ordered Si0.5Ge0.25Sn0.25 in Pmm2 | PBEsol | lowest ω_opt(Γ) (< 0 if imaginary): 72.58 1/cm
ordered Sc0.4In0.4Al0.2N in Cm | PBEsol | electron effective mass: 0.56 m_0
Ni in Im-3m | LDA | magnetic moment: 0.39 μB/atom [measured: Ni (bcc, Im-3m): saturation moment per atom = 0.52 μB (film, grown on GaAs(100), thickness up to 3.5 nm)]
SiO2 in Pna21, +3% biaxial strain in the (001) plane | PBE | lattice parameter along the a axis: 5.287 Å | unit-cell edge length b: 7.323 Å | cell parameter along the c axis: 5.072 Å | calculated density: 2.032 g/cm^3 | mean nearest-neighbour distance: 1.626 Å | min. Si–1NN distance: 1.625 Å [measured: unstrained SiO2 (hexagonal quartz-like): density = 2.65 g/cm³]
monoclinic NaOH in P21/m | PBEsol | mean atomic volume: 10.4 Å^3/atom [measured: volume = 10.98 Å³/atom (diffraction)]
IrSi in F-43m, under 12 GPa | r2SCAN | electronic density of states near the Fermi level (within about 0.2 eV): 0.324 states/eV per atom | average Fermi velocity: 9.376 10⁵ m/s
bixbyite Gd2O3 | MACE-MPA-0 (machine-learned potential) | mean atomic volume: 16.0 Å^3/atom [measured: volume = 15.70 Å³/atom (diffraction)]
PdAuPb4Sb4 in C222 | PBEsol | calculated density: 10.20 g/cm^3 | mean nearest-neighbour distance: 2.847 Å | lattice parameter along the a axis: 6.601 Å | unit-cell edge length b: 11.98 Å | cell parameter along the c axis: 6.672 Å | average of the 4 shortest interatomic distances from the Pb site: 3.032 Å
Fe4Co3Pt in Cmmm, uniaxially strained by -2% along [010] | EAM (force field) | E_strained − E_unstrained: 1.435 meV atom⁻¹ | uniaxial stress σ (positive in tension): -1.996 GPa
Ga4Al3As7 in R3m, 29% unlike-species pairs, R3m ordering | PBEsol | relative energy vs. the R3m ordering with 14% heteroatomic pairs: 0.906 meV atom⁻¹
HfCo3 in R-3m | r2SCAN+rVV10 | electronic density of states near the Fermi level (within about 0.4 eV): 0.851 states/eV per atom | spin polarisation in the vicinity of the Fermi level: -75.74 % | highest spin moment of any atom: 1.477 μ_B
ordered Sn0.25Ge0.25Si0.5O2 in Imm2, -2% biaxial strain parallel to (001) | SevenNet-l3i5 (machine-learned potential) | mean atomic volume: 9.3 Å^3/atom